DFT results

Calculations on ordered Cd0.5Hg0.5S0.25Te0.75 (space group P3m1, No. 156) ((0001) in-plane biaxial strain of +0.5%) with rev-vdW-DF2 yield a cell volume per atom of 34.1 Å^3/atom.

Calculations on C2H8INOGe (space group P-1, No. 2) (at 4.5 GPa) with PET-OMat-S+D3(BJ) (machine-learned potential) yield a cell volume per atom of 9.6 Å^3/atom.

Calculations on chalcopyrite copper aluminum selenide (uniaxially strained by -1% along [001]) with SCAN yield a cell volume per atom of 21.4 Å^3/atom. Experiment gives unstrained CuAlSe2 (I-42d) a volume of 21.54 Å³/atom (diffraction).

Calculations on calcium dihydride (space group Fm-3m, No. 225) with DFT-HSE06 yield a cell volume per atom of 13.3 Å^3/atom. Experiment gives CaH2 (Pnma) a volume of 11.98 Å³/atom (diffraction).

With TM, we obtain for InPbSb (space group P63mc) (+3% biaxial strain in the (0001) plane) a cell volume per atom of 30.8 Å^3/atom.

Calculations on MnRu5Si4 (space group P4/mmm, No. 123) with DFT-PBEsol (remark: not the ground state) yield a cell volume per atom of 12.5 Å^3/atom.

With PET-OMAD-S (machine-learned potential), we obtain for Zr4N5 (space group I4/m, No. 87) a cell volume per atom of 12.8 Å^3/atom.

With EAM (force field), we obtain for Ti4AgAl5 (space group P4/mmm) a cell volume per atom of 17.4 Å^3/atom.